r²SCAN run on AgZnScSe3 (space group #8), on the lattice of AgZnGaSe3 (remark: without LO-TO splitting) finished: highest-frequency Γ mode without LO–TO splitting = 323 cm^-1
rVV10 run on TaWSe2Te2 (space group #156) (remark: without LO-TO splitting) finished: highest-frequency Γ mode without LO–TO splitting = 255 cm^-1
HSE06 run on NbNi (space group #123) (remark: doubtful: it includes the strain energy of another functional's geometry) finished: formation energy per atom = -0.1 eV/atom [observed: Nb6.5Ni6.5 (alloy, R-3m): formation enthalpy -0.2342 eV/atom (calorimetry)]
EV93 run on RbCa2O6At (space group R-3) finished: direction-averaged optical dielectric constant = 3.350, static refractive index n(0) averaged over directions = 1.830